Computed values

Within DFT-r2SCAN, Ga2Ti4N3(0001) surface [P-3m1, trigonal] is found to have a work function of 4.2 eV.
Co2FeSi [Cmcm, orthorhombic] (no spin) was studied in DFT-r2SCAN, where its energy of formation equals 0.1 eV/atom. In experiments on Co2FeSi (Fm-3m), the formation enthalpy is -154 kJ/mol, or -0.398 eV/atom (powder, 298 K, high-temperature direct synthesis calorimetry).
Within DFT-r2SCAN, Hf5TlPbB8 [P3m1, trigonal] is found to have a density of 11.98 g/cm³, a cohesive energy of 6.58 eV/atom and a states at Fermi level of 0.192 per eV per atom.
ordered CuW0.5Mo0.5O4 [P1, triclinic] was studied in DFT-r2SCAN, where its largest atomic moment equals 0.67 μB, its magnetisation equals 0.00 T and its lead of parallel spins over the best other order equals -18 meV per magnetic atom.
Within DFT-HSE06, Gd16Si8O37 [P1] is found to have a theoretical band gap of 4.0 eV.
Within DFT-r2SCAN, Ni3Ta7O20 [P2/c, monoclinic] is found to have a volume of 11 Å³/atom.
Within DFT-r2SCAN, WCoP [Pnma] is found to have a density of 12.68 g/cm³, an energy above competing phases of 7 meV/atom, a cohesive energy of 5.73 eV/atom and a states at Fermi level of 0.37 per eV per atom.
Within r²SCAN+U, Zn3CoO4 [Pmn2_1, orthorhombic] is found to have a density of 5.58 g/cm³ and an energy above competing phases of 5 meV/atom.
Ir2Si3S3 [R-3] was studied in r²SCAN+rVV10, where its volume equals 17 Å³/atom.
Mn5CuSb3 [P4/nmm, tetragonal] was studied in DFT-r2SCAN, where its shear modulus equals 27 GPa and its Young's modulus equals 68 GPa.
Within r²SCAN+rVV10, BaAuSb [P6_3/mmc, hexagonal] is found to have a shear modulus of 31 GPa and a Young's modulus of 79 GPa.
AgRh2Se4 [C2/m, monoclinic] was studied in r²SCAN+rVV10, where its mean surface energy of the equilibrium shape equals 0.86 J/m², its share of the equilibrium shape on its main form of face equals 31 %, its flatness of the equilibrium shape equals 1.17, its elongation of the equilibrium shape equals 1.04, its sphericity of the equilibrium shape equals 0.91 and its formation energy of a 5 nm particle equals -0.298 eV per atom.
AlZr3Si2Se3 [Pmmn] was studied in DFT-r2SCAN, where its volume equals 19 Å³/atom.
Within DFT-r2SCAN, Cu2ZnGeSe2S2 [Pmn21] is found to have a theoretical least direct gap of 0.60 eV. In experiments on Cu2ZnGeSe2S2 (alloy, I-4), the band gap is 1.69 eV (film, external quantum efficiency edge).
Within DFT-r2SCAN, Ba2LaCeTi2N6 [P2_1, monoclinic] is found to have a theoretical band gap of 0.2 eV.
Within r²SCAN+rVV10, AgMg3Pd(PO4)3 [C2/c, monoclinic] is found to have a net moment of 0.0 μB/atom.
Tl2CaO2 [R-3m, rhombohedral] was studied in rev-vdW-DF2, where its net moment equals 0.0 μB/atom.
Within DFT-r2SCAN, the (010) surface of Bi2Mg16Cd7Te23 [P1] is found to have a surface energy of 0.3 J/m2.
Within DFT-r2SCAN, Ta8SbS [P4mm, tetragonal] is found to have a density of 14.49 g/cm³, an energy above competing phases of 73 meV/atom, a cohesive energy of 7.16 eV/atom and a states at Fermi level of 0.78 per eV per atom.
Sc2ZrSi2 [P4/mbm] was studied in DFT-r2SCAN, where its density equals 4.11 g/cm³, its energy above competing phases equals 110 meV/atom, its cohesive energy equals 5.37 eV/atom and its states at Fermi level equals 0.71 per eV per atom.
Within r²SCAN+rVV10, Sn2GeS3 [Pnma, orthorhombic] is found to have a volume of 23 Å³/atom.
Within DFT-r2SCAN, Zn3CrN4 [Pmn2_1, orthorhombic] is found to have an energy of formation of -0.3 eV/atom.
Within r²SCAN+rVV10, PbYIO6 [P-31c] is found to have a volume of 15 Å³/atom.
HfGa [Pnma] was studied in DFT-r2SCAN, where its volume equals 18 Å³/atom. Experimentally, HfGa (Pbcm) has a volume of 18.35 Å³/atom (diffraction).
Within DFT-r2SCAN, LaCoGe [P2_13, cubic] is found to have a shear modulus of 21 GPa and a Young's modulus of 58 GPa.
Within DFT-r2SCAN, a H interstitial in Pt4Ga3Ge4 [R-3m, rhombohedral] (remark: in a cell of 33 atoms) is found to have a binding energy of one added H atom of -1.05 eV and a volume that one added H atom takes up of 4.4 Å³.
Sc8C2N3 [C2/m, monoclinic] was studied in DFT-r2SCAN, where its theoretical band gap equals 0.0 eV.
Co4AgSb12(100) surface [Im-3, cubic] (slab: large) was studied in RPBE, where its adsorption energy of OH by RPBE equals 0.02 eV, its adsorption energy of OOH by RPBE equals 3.40 eV and its adsorption energy of OH less that of OOH by RPBE equals -3.38 eV.
Within DFT-r2SCAN, K2MgAu9 [Pmna, orthorhombic] is found to have a volume of 22 Å³/atom.
BaTiN2 [Pbca, orthorhombic] was studied in DFT-r2SCAN, where its density equals 5.20 g/cm³, its energy above competing phases equals 39 meV/atom and its cohesive energy equals 5.56 eV/atom.
RbNaTiGeO5 [Aem2] was studied in DFT-HSE06, where its theoretical least direct gap equals 4.95 eV and its theoretical band gap with spin-orbit coupling equals 4.82 eV.
Within DFT-r2SCAN, KNbO3 [Amm2] is found to have an electron mass in the lightest direction of 0.37 mₑ, an electron mass in the heaviest direction of 0.99 mₑ, an electrons' distance to the next band at their edge of 0.41 eV, an electrons' least distance to the next band, among the states near their edge of 0.28 eV, a distance from the electrons' edge to the other spin's of 0.00 eV and a hole mass in the lightest direction of 1.28 mₑ.